First-principles data

r²SCAN+rVV10 gives a sheet of LiBiCl4 (space group C2/m) (2 layers) an electron affinity (EA) of 4.50 eV.

DFT-PBE predicts that the (100) facet of NbTaAsP (space group Imm2, No. 44) (10.2 Å thick layer) has a surface energy γ of 2.33 J m-2.

DFT (LDA) predicts that the (11-20) facet of Ni2AsBi (space group P-6m2, No. 187) (7.6 Å thick layer) (remark: doubtful: it includes the strain energy of another functional's geometry) has a surface energy γ of 1.05 J m-2.

DFT-r2SCAN predicts that neutral interstitial Zn in ordered Mg0.75Zn0.25S (space group Pm-3m, No. 221) (32-atom cell, chemical potentials of the pure elements) (remark: doubtful: it includes the strain energy of another functional's geometry) has a defect formation energy of 2.06 eV.

HSE06@PBE predicts that a nanosheet of MoSSe (space group P-3m1, No. 164) (thickness 1 layer) has a calculated band gap Eg of 2.26 eV. In experiments on MoSSe (Janus 1H monolayer, P3m1), the optical gap is 1.75 eV (monolayer, 77 K, photoluminescence).

DFT-PBE gives WZ indium monophosphide a lattice parameter a of 4.211 Å, a unit-cell parameter c of 6.908 Å, a calculated density of 4.565 g/cm3, an average nearest-neighbour interatomic distance of 2.580 Å and a minimum distance between any two atoms of 2.580 Å. Experiment gives InP (P63mc) a = 4.142, c = 6.801 Å (nanostructure, X-ray diffraction). Experiment gives InP (cubic, F-43m) a density of 4.79 g/cm³.

r²SCAN+rVV10 gives Cl substituting for S (next to 1 Mo and 2 W) in TaWMo2S8 (space group Pmm2) (1 in 16) a substitution energy E_sub of 0.75 eV.

DFT-PBEsol gives V2InMnO8 (space group C2/m, No. 12) a net magnetization of 0.33 μ_B/atom.